Ga2Te2Se (Cc) | DFT-PBEsol | formation energy: -0.37 eV/atom
Pd4AgSn, film, in (100) orientation,, slab thickness of about 8 Å, indexed in the ordered cell, Pd atoms nearest the surface replaced with Cu | TM | WF: 4.44 eV
Y2NiP (Amm2) | DFT-PBEsol | aggregate shear-wave velocity V_S: 3.137 km/s | Debye temperature from elastic constants: 384.9 K
vacancy-ordered double perovskite K2TiCl6 (Fm-3m) | SevenNet-l3i5 (machine-learned potential) | atomic volume: 28.0 Å³ per atom; vs measured: volume = 26.08 Å³/atom (diffraction)
K2LaBiSe4 (P2/m) | WC | formation energy: -1.29 eV/atom
Mg14ZnSi (P-6m2), neutral Va_Mg defect (next to 10 Mg and 2 Zn), 32-atom cell, chemical potentials of the pure elements | DFT-HSE06 (remark: doubtful: it includes the strain energy of another functional's geometry) | defect formation energy: 0.69 eV
β-MoGe2 (I4/mmm), Sn substituting for Ge, 1 in 18 | GAM | average DOS within approximately ±0.4 eV of the Fermi level: 0.228 states/eV per atom
V2Cr2GaSe8 (110) surface (Imm2), 10.1 Å thick | DFT-r2SCAN | mean nearest-neighbour (NN) spacing: 2.411 angstrom | height difference between the highest and lowest nuclei in the film: 8.170 angstrom | smallest interatomic separation: 2.305 angstrom